{"compound": "hexagonal close-packed Re", "method": "PBE+rVV10L", "mean atomic volume [Å3/atom]": 14.9, "lab value": "volume 14.71 Å³/atom (diffraction)"}
{"compound": "Cd1 O3 Zr1", "space_group": "R-3, No. 148", "method": "PET-OMAD-S (machine-learned potential)", "Voigt–Reuss–Hill shear modulus [GPa]": 44.45, "Hill Young's modulus EH [GPa]": 121.0, "elastic constant C11 [GPa]": 257.9, "elastic constant C12 [GPa]": 160.4, "elastic constant C13 [GPa]": 89.37, "elastic constant C33 [GPa]": 172.2}
{"compound": "fluorite-type PtGa2", "space_group": "Fm-3m, No. 225", "system": "+3.38% [110]/[001] shear strain", "method": "r2SCAN", "remark": "without LO-TO splitting", "maximum zone-center phonon frequency (no LO-TO splitting) [cm-1]": 168}
{"compound": "W3Ag", "space_group": "Pm-3m", "method": "PBEsol", "resistivity ρ at 300 K [μΩ·cm]": 12.3}
{"compound": "beta-HgS", "space_group": "F-43m, No. 216", "method": "HSE06", "computed VBM–CBM gap [eV]": 0.46, "lab value": "HgS (F-43m): optical gap 0.54 eV (film, absorption edge from transmission and reflection)"}
{"compound": "NaCl-type BaTe", "method": "PBEsol on HSE06 bands + SOC", "isotropically averaged electron mobility μe at 300 K [cm² V⁻¹ s⁻¹]": 56.26, "average in-plane electron mobility at 300 K (strain plane) [cm² V⁻¹ s⁻¹]": 56.26, "electron mobility perpendicular to the strained plane at 300 K [cm² V⁻¹ s⁻¹]": 56.26, "direction-averaged hole drift mobility at 300 K [cm² V⁻¹ s⁻¹]": 39.34, "300 K average hole mobility in the plane of the applied strain [cm² V⁻¹ s⁻¹]": 39.34, "μp normal to the strained plane at 300 K [cm² V⁻¹ s⁻¹]": 39.34}
{"compound": "Li3Sb", "space_group": "Fm-3m", "system": "-0.75% uniaxial strain along [111]", "method": "PBEsol", "computed smallest valence-to-conduction band gap at the same k-point [eV]": 2.444, "lab value": "Li3Sb (Fm-3m): smallest direct gap 3.1 eV (film, optical)"}
{"compound": "Be1 S2 Zn1", "space_group": "P-4m2, No. 115", "system": "uniaxial strain ∥ [100]: -0.5%", "method": "r2SCAN", "mean atomic volume [Å3/atom]": 16.9}
{"compound": "S1 Se1 Zn2", "space_group": "P-4m2, No. 115", "system": "(001) in-plane biaxial strain of -3%", "method": "PBEsol", "Voigt–Reuss–Hill shear modulus [GPa]": 30.48, "Hill Young's modulus EH [GPa]": 81.23, "elastic constant C11 [GPa]": 133.0, "elastic constant C12 [GPa]": 40.69, "elastic constant C13 [GPa]": 65.62}
{"compound": "Cd1 Pb1", "space_group": "P4/mmm, No. 123", "method": "LAK", "remark": "doubtful: it includes the strain energy of another functional's geometry", "mixing energy relative to Pb and Cd in the Fm-3m structure [meV per atom]": 57.35}
{"compound": "cubic Rb2Te", "system": "uniaxial strain ∥ [001]: -2%", "method": "r2SCAN", "ΔE vs. the undeformed cell [meV per atom]": 0.993, "uniaxial tensile stress (negative in compression) [GPa]": -0.297}
{"compound": "Hg1 Se1 Te1 Zn1", "space_group": "R3m, No. 160", "method": "LDA", "Voigt–Reuss–Hill shear modulus [GPa]": 18.06, "Hill Young's modulus EH [GPa]": 48.73, "elastic constant C11 [GPa]": 77.10, "elastic constant C12 [GPa]": 38.54, "elastic constant C13 [GPa]": 39.36, "elastic constant C33 [GPa]": 98.20}
{"compound": "wurtzite AlN", "system": "+3% strain along [11-20], no Poisson relaxation", "method": "PBE+D3(BJ)", "effective mass of electrons [m₀]": 0.29}
{"compound": "L12 TiPd3", "system": "at the lattice parameters of TiZn3", "method": "PBEsol", "Fermi velocity averaged over the Fermi surface [10⁵ m/s]": 2.561}
{"compound": "shandite Rh3Sn2S2", "method": "r2SCAN", "mean atomic volume [Å3/atom]": 17.8}
{"compound": "As1 In2 P1", "space_group": "P-4m2, No. 115", "method": "PBEsol", "mass per unit volume [g/cm3]": 5.202, "average nearest-neighbor distance ⟨dNN⟩ [Å]": 2.584, "cell length a [Å]": 4.234, "length of lattice vector c [Å]": 11.95, "mean bond length between the In site and its 4 nearest neighbours [Å]": 2.591}
{"compound": "Cu2 Pt1 Rh1", "space_group": "P4mm, No. 99", "method": "PET-MAD-S 1.6 (machine-learned potential)", "B0 [GPa]": 189}
{"compound": "C1 Hf1 Ti1", "space_group": "R3m, No. 160", "method": "PET-OMat-S (machine-learned potential)", "elastic constant C44 [GPa]": 39.50, "isotropic Poisson ratio (VRH)": 0.296, "vL (polycrystal) [km s⁻¹]": 4.968, "shear sound speed (polycrystalline) [km s⁻¹]": 2.675, "ΘD (elastic) [K]": 361.7}
{"compound": "GeO2", "space_group": "Fm-3m", "method": "rigid-ion Morse (force field)", "mean atomic volume [Å3/atom]": 8.9, "lab value": "GeO2 (P42/mnm): volume 9.26 Å³/atom (diffraction)"}
{"compound": "Hg1 Y1", "space_group": "Pm-3m, No. 221", "system": "at the lattice parameters of YZn", "method": "PBEsol", "mean density of states in a window of roughly ±0.2 eV centred on EF [states/eV per atom]": 1.106, "Fermi velocity averaged over the Fermi surface [10⁵ m/s]": 3.490}
{"compound": "LuNi2Ga2", "space_group": "I4/mmm", "system": "on the lattice of LuNi2Si2", "method": "PBEsol", "mean density of states in a window of roughly ±0.2 eV centred on EF [states/eV per atom]": 0.708}
{"compound": "Hg2ZnTe3", "space_group": "P3m1", "method": "LDA", "mean atomic volume [Å3/atom]": 31.0}
{"compound": "hexagonal La2O2S", "system": "(0001) in-plane biaxial strain of +1.6%", "method": "r2SCAN", "reciprocal of the direction-averaged inverse hole effective mass [m₀]": 1.813, "ΔE vs. the undeformed cell [meV per atom]": 5.347, "⟨σ∥⟩ (tension positive) [GPa]": 2.730}
{"compound": "Ge1 Si3", "space_group": "P3m1, No. 156", "method": "PBEsol", "mean atomic volume [Å3/atom]": 20.7}